Crystal & Symmetry & System & Theory & Remark & Result & measured \\
\hline
KY(CO3)2 & P312 & - & DFT-HSE06 & - & calculated E_gap 5.99 eV & - \\
AgNbO3 & R-3c & - & DFT-r2SCAN & - & E_f -2.07 eV/atom & - \\
LiYSe2 & Cm & gap: HSE06, wavelength: 589, thickness: 500 & r2SCAN with independent particles and HSE06's gap, where absorption reaches 1 per μm & by direct transitions alone, 1.68 eV above the indirect gap & photon energy at which the absorption coefficient reaches 1 μm⁻¹ 2.75 eV & - \\
Cs2Ni3As3 & P-6m2 & - & r2SCAN+rVV10 & - & volume 24.1 Å³/atom & - \\
L21 Ni2MnIn & - & - & DFT-r2SCAN & - & largest site-resolved magnetic moment 3.85 μ_B; magnetization 1.03 T; absolute value of the spin polarization at EF 58 %; magnetic energy difference ΔE = E_other − EFM (lowest-energy other order) 31 meV per magnetic atom & ordered moment 3.7 μB (for Mn, 15 K, XMCD), saturation moment per atom 1.028 μB (5 K, SQUID magnetometry) \\
Ga2AsS2 & P-3m1 & - & r2SCAN+rVV10 & - & E_f -0.62 eV/atom & - \\
ThAl2 & I41/amd & - & DFT-r2SCAN & - & volume 23.6 Å³/atom & ThAl2 (P6/mmm): volume 23.13 Å³/atom (diffraction) \\
RhIr3B & P3m1 & compare: mixture & DFT-PBE & - & DFT-PBE atomic volume 12.90 Å³/atom; PBE formation energy -0.096 eV/atom & - \\
SrPt3P & P4/nmm & - & DFT-r2SCAN & - & fraction of incident solar radiation absorbed by a flat surface 45 %; Q_LSP (−ε′/ε″) at 633 nm 0.00; reflectance at 633 nm 55 %; visible light transmittance of a film 10 nm thick 21 %; 633 nm reflectivity contrast between light polarizations 6 points; second-largest principal plasma energy ħω_p as a fraction of the largest 0.86 & - \\
CaHfS3 & Cmcm & gap: HSE06, wavelength: 589, thickness: 500 & an independent-particle absorption spectrum (PBEsol, shifted to HSE06's gap) & - & calculated absorption onset offset E_onset − Eg 0.75 eV; refractive index n (λ = 589 nm) 3.27; birefringence (λ = 589 nm) 0.520 & - \\
Cs2SbF7 & Fm-3m & gap: own, wavelength: 589, thickness: 500 & r2SCAN with independent particles and r2SCAN's gap & - & high-frequency dielectric constant ε∞ in the independent-particle approximation 2.70 & - \\
Hf2TaO2N3 & Cmcm & - & r2SCAN with independent particles and HSE06's gap, where absorption reaches 1 per μm & - & photon energy at which the absorption coefficient reaches 1 μm⁻¹ 3.05 eV & - \\
GaAlB & P-3m1 & - & PBEsol with the coupling to phonons & - & electronic specific heat coefficient γ 2.92 mJ/(mol K²) & - \\
RuRhP2 & P21/m & - & DFT-r2SCAN & - & spin polarization of the current (negative for minority spin) 0.0 %; smallest unscreened plasma frequency for any polarisation direction 2.73 eV; highest Drude plasma frequency along any direction 4.48 eV; ρλ figure of merit 24.3 10⁻¹⁶ Ω m²; best-axis ρλ product 14.6 10⁻¹⁶ Ω m²; resistivity times electron mean free path along the axis where the product is largest 42.9 10⁻¹⁶ Ω m² & - \\
Si3H & P-3m1 & - & DFT-HSE06 & - & calculated smallest direct gap 2.08 eV & - \\
ordered Mg0.4Hg0.4Cd0.2Pd & P4/mmm & - & DFT-r2SCAN & - & E_f -0.47 eV/atom & - \\
LiCaBi & Pnma & - & r2SCAN+rVV10 & - & wavenumber of the softest optical phonon 50 cm⁻¹; ω_max(Γ) with LO–TO splitting 352 cm⁻¹; ν(Ca) for oscillation in unison with its own images 156 cm⁻¹ & - \\
Th3TlC & Pm-3m & - & DFT-r2SCAN & - & ρ 11.46 g/cc; formation energy ΔEcp relative to the most competing phases 26 meV per atom; cohesion energy 5.81 eV/atom; N(EF) 0.87 per eV per atom & - \\
RhZr3Te3 & P63/m & - & r2SCAN+rVV10 & the magnetic order is undecided & total magnetic moment per atom 0.17 μ_B/atom & - \\
rock-salt TlBr & - & - & DFT-r2SCAN & - & volume 37.3 Å³/atom & TlBr (Pm-3m): volume 31.52 Å³/atom (diffraction) \\
Rb2SBr6 & Fm-3m & start: PBE & GW (G0W0 from PBE) & - & calculated E_gap 2.54 eV & - \\
GeBrCl4 & P-3 & - & r2SCAN+rVV10 & - & E_f -0.90 eV/atom & - \\
TcIr4PtBe4 & P4/mmm & - & DFT-PBEsol & - & E_f -0.56 eV/atom & - \\
Cs2CuMoCl6 & Fm-3m & - & DFT-HSE06 & - & calculated smallest direct gap 2.69 eV; ρ 4.00 g/cc & - \\
Mn3(BO3)2 & Pnnm & - & r2SCAN+U & the magnetic order is undecided & total magnetic moment per atom 0.00 μ_B/atom & - \\
NbN & Fm-3m & - & DFT-r2SCAN & - & ρ 8.27 g/cc; formation energy ΔEcp relative to the most competing phases 231 meV per atom; cohesion energy 6.72 eV/atom; N(EF) 0.43 per eV per atom & density 8.4 g/cm³ (fcc, 298 K), cohesive energy 7.49 eV per atom (NaCl type) \\
Na2Li4Br3Cl3 & Cm & - & DFT-r2SCAN & - & static relative permittivity 4.6 & - \\
TaReO6 & R3 & - & PBEsol, of the electrons alone & - & optical refractive index 2.634; refractive index anisotropy (Δn) 0.123 & - \\
YInS2 & R-3m & - & r2SCAN, averaged at 300 K & - & average hole effective mass 0.33 m₀ & - \\
Cs2Ni3P3 & P-6m2 & - & r2SCAN+rVV10 & - & calculated E_gap 0.00 eV & - \\
LuNiP & P-6m2 & wavelength: 633, thickness: 10 & DFT-PBE & - & metric chroma (C*) 28; fraction of incident solar radiation absorbed by a flat surface 51 %; visible light transmittance of a 10 nm thick film 43 %; width of the photon-energy range with indefinite permittivity 0.00 eV & - \\
NaMoO3 & Pm-3m & - & r2SCAN, from the Fermi surface & - & mean plasma energy ħω_p 5.21 eV & - \\